compound, space group, case, functional, remark, calculated band gap [eV], lab value
Li2CaGeO4, #121, under biaxial strain of -1.5% in the (001) plane, GW (G₀W₀@PBE), -, 6.8, -
NbZn3, #221, in the VZn3 lattice, r2SCAN, -, 0.0, -
KAg2AsO4, I-42m, +3% uniaxial strain along [110], revPBE, -, 0.3, -
Cs2Ge2Cl3Br3, #8, "biaxially strained by +2.4% in the (001) plane, cell otherwise fixed", LDA, -, 0.6, -
InAl2PAs2, #44, in the GaAl2PAs2 lattice, PBEsol, -, 1.4, -
CdGa2SnO6, P-3m1, -, rev-vdW-DF2, -, 0.0, -
NaLiSb2F12, #166, "biaxially strained by +1.6% in the (10-10) plane, cell otherwise fixed", PBE, -, 4.7, -
GeSi3, R3m, -, B3PW91, -, 1.6, -
wurtzite CdS, #186, -, PBE, -, 1.1, "band gap 2.42 eV (wurtzite, at Γ)"
BaTiO3, #38, under uniaxial strain of -2.4% in the [100] direction, PBE, -, 2.5, "unstrained BaTiO3 (perovskite, P4mm): band gap 3.22 eV"
InGa2Al2Sb5, #44, under biaxial strain of -1% in the (100) plane, PBE+D3(BJ), -, 0.4, -
NaBiS2, #166, under an applied pressure of 3 GPa, PBE0, -, 2.8, "NaBiS2 (alloy, Fm-3m): band gap 1.4 eV (nanostructure, optical absorption)"
TaW3S7Se, #156, under +1.5% shear between [1-100] and [0001], GFN1-xTB (tight binding), -, 0.0, -
BaPbZr2O6, Cm, -, GW (G₀W₀@PBE), -, 4.5, -
ordered Hf0.5Zr0.5S2, -, "two-dimensional (2D) nanosheet, in-plane ε_xx = ε_yy = -1%", PBEsol, -, 0.9, -
Ba2SrSeO6, #148, -, PBE0@PBE, -, 5.3, -
GaN, #187, -, PBE, -, 0.0, "GaN (phase not stated): band gap 3.4 eV (direct, approximate)"
B2 CsCl, -, under biaxial strain of +0.75% in the (111) plane, B3PW91, -, 7.1, unstrained CsCl (Pm-3m): band gap 8.3 eV
Janus SnSSe, -, under uniaxial strain of +2.4% in the [11-20] direction, HSE06, -, 1.3, "SnSSe (alloy, P-3m1): band gap 1.59 eV (nanostructure, diffuse reflectance)"
Ba2ZrTiS6, #25, -, PBE, doubtful: the gap is so narrow that the bands may be crossed or inverted, 0.1, -
Sn3Ge2, P4/mbm, -0.5% uniaxial strain along [110], AM05, -, 0.0, -
high quartz (SiO2), -, under biaxial strain of -1% in the (11-20) plane, r²SCAN+D4, -, 6.3, "unstrained SiO2 (amorphous, fused silica): band gap 9.0 eV (298 K)"
Nb2TiN3, #10, -, LDA, -, 0.0, -
galena (PbS), #225, input structure in space group R3m, PBE, -, 0.6, band gap 0.42 eV (300 K)
Sn2CO6, #21, -, HSE06@PBE, -, 3.3, -
SnBi2Te4, I-4m2, on the lattice of GeBi2Te4, HSEsol, -, 0.0, -
KH2PO3S, #8, under biaxial strain of +0.5% in the (010) plane, PBE0@PBE, -, 6.7, -
PtNiGeSi, #4, under biaxial strain of +1% in the (100) plane, PBE, -, 0.0, -
ordered Sc0.25Ga0.75N, #221, "biaxially strained by +1.5% in the (110) plane, cell otherwise fixed", PBEsol, -, 0.0, -
ordered Ga0.5Al1.5O3, #155, -, PBE, -, 4.5, "Ga0.5Al1.5O3 (alloy, R-3c): band gap 7.88 eV (film, XPS energy-loss onset)"
CsKHfF6, #156, under biaxial strain of -2.4% in the (0001) plane, LDA, -, 7.1, -
PbBi2ZrO6, R32, at 6 GPa, PBE, -, 0.9, -